Simulation summary

Crystal  Space group  System  observed  Method  Remark  Result
cubic TaGe  F-43m  -  -  r²SCAN+rVV10  without LO-TO splitting  highest zone-center phonon frequency 246 cm⁻¹
monoclinic Li<sub>6</sub>NBr<sub>3</sub>  C2/m  -  -  DFT-LDA  -  energy relative to the I4/m structure 2.38 meV/atom
ZnGeTi2O6  R3  -3% biaxial strain in the (0001) plane, other dimensions held  -  DFT (PBE)  -  hole mass (harmonic mean over directions) 4.077 m_e; energy relative to the unstrained cell 25.83 meV/atom; mean in-plane stress, positive in tension -12.85 GPa
trigonal Cr<sub>5</sub>Te<sub>8</sub>  P-3m1  -2% (0001) biaxial strain  -  DFT (PBE)  -  strain normal to the (0001) plane 2.391 %
rhombohedral SnZnO<sub>2</sub>  R3m  -  -  DFT (PBE)  -  formation energy -1.1 eV per atom
Li5TaO5  C2/m  +1.5% uniaxial strain along [100]  -  DFT (PBE)  -  lattice constant a 9.967 Å; lattice constant b 4.004 Å; lattice constant c 5.848 Å; density 4.449 g/cm³; mean distance to the nearest neighbour 1.982 Å; shortest distance from O to its first shell of neighbours 1.968 Å
tetragonal ordered Mg<sub>0.8</sub>Zn<sub>0.2</sub>O  I4/m  -  -  rigid-ion Morse (force field)  -  shear modulus (Hill average) 103.2 GPa; Young's modulus (Hill average) 258.1 GPa; elastic constant C11 305.0 GPa; elastic constant C12 104.2 GPa; elastic constant C13 108.6 GPa; elastic constant C33 298.6 GPa
hexagonal ordered Pd<sub>2</sub>Ge<sub>0.5</sub>Si<sub>0.5</sub>  P-6m2  -  -  SevenNet-0 (machine-learned potential)  -  lowest optical phonon at the zone centre (negative if imaginary) -55.95 cm⁻¹
orthorhombic ordered PbS<sub>0.25</sub>Se<sub>0.375</sub>Te<sub>0.375</sub>  Pmm2  uniaxially strained by -1% along [001]  -  DFT (PBE)  doubtful  mean electron effective mass 0.84 electron masses
cubic CaZrO3  Pm-3m  -  volume = 12.99 Å³/atom (diffraction)  rigid-ion Morse (force field)  -  volume 14 Å³ per atom
t-ZrO<sub>2</sub>  -  uniaxial [110] strain of +3%, laterally clamped  unstrained ZrO2 (tetragonal, P42/nmc): highest zone-centre phonon = 648 cm⁻¹ (powder, Raman spectroscopy)  DFT (PBEsol)  without LO-TO splitting  highest zone-center phonon frequency 624 cm⁻¹
hcp Cd  -  -  -  SevenNet-0 (machine-learned potential)  -  lowest optical phonon at the zone centre (negative if imaginary) 17.90 cm⁻¹
GaAs  P63/mmc  -  GaAs (F-43m): volume = 22.59 Å³/atom (diffraction)  GFN1-xTB (tight binding)  -  volume 20 Å³ per atom
trigonal Ge<sub>3</sub>Br<sub>2</sub>I<sub>4</sub>  P-3m1  -1% (0001) biaxial strain  -  DFT-LDA  -  energy relative to the unstrained cell 1.124 meV/atom; mean in-plane stress, positive in tension -0.550 GPa
hexagonal ordered W<sub>0.25</sub>Mo<sub>0.75</sub>N  P6<sub>3</sub>mc  -  -  r2SCAN meta-GGA  -  lattice constant a 5.727 Å; lattice constant c 5.666 Å; density 10.89 g/cm³; mean distance to the nearest neighbour 2.141 Å; shortest distance from Mo to its first shell of neighbours 2.167 Å; longest distance from Mo to its first shell of neighbours 2.216 Å
MgZn4O5  Cm  -0.5% biaxial strain in the (100) plane  -  DFT (PBEsol)  -  energy relative to the unstrained cell 0.401 meV/atom; mean in-plane stress, positive in tension -0.933 GPa
trigonal SrZn<sub>2</sub>Sb<sub>2</sub>  P-3m1  uniaxially strained by -1.5% along [11-20]  unstrained SrZn2Sb2 (P-3m1): volume = 27.06 Å³/atom (diffraction)  RPBE  -  volume 29 Å³ per atom
Ge7Si  Pmm2  +1.5% biaxial strain in the (100) plane  -  DFT (PBE)  -  volume 24 Å³ per atom
ZrZn3  Pm-3m  -  -  DFT-LDA  -  bulk modulus 121 GPa
rhombohedral Ti<sub>3</sub>Mo<sub>2</sub>N<sub>5</sub>  R-3m  -  -  DFT (PBE)  doubtful: it includes the strain energy of another functional's geometry  formation energy -1.1 eV per atom
monoclinic ordered In<sub>0.5</sub>Al<sub>1.5</sub>O<sub>3</sub>  Cm  -  -  DFT (PBE)  -  volume 11 Å³ per atom
monoclinic TiVO<sub>4</sub>  P2<sub>1</sub>/m  -4.5% (100) biaxial strain  -  PBE+U  -  net magnetic moment 0.2 μB per atom
orthorhombic Hf<sub>2</sub>ZrNbO<sub>8</sub>  Pmm2  -2.4% (010) biaxial strain  -  DFT (PBE)  -  volume 11 Å³ per atom
wurtzite GeC  P6<sub>3</sub>mc  -  -  GW (G0W0 from PBEsol)  -  computed smallest direct gap 3.943 eV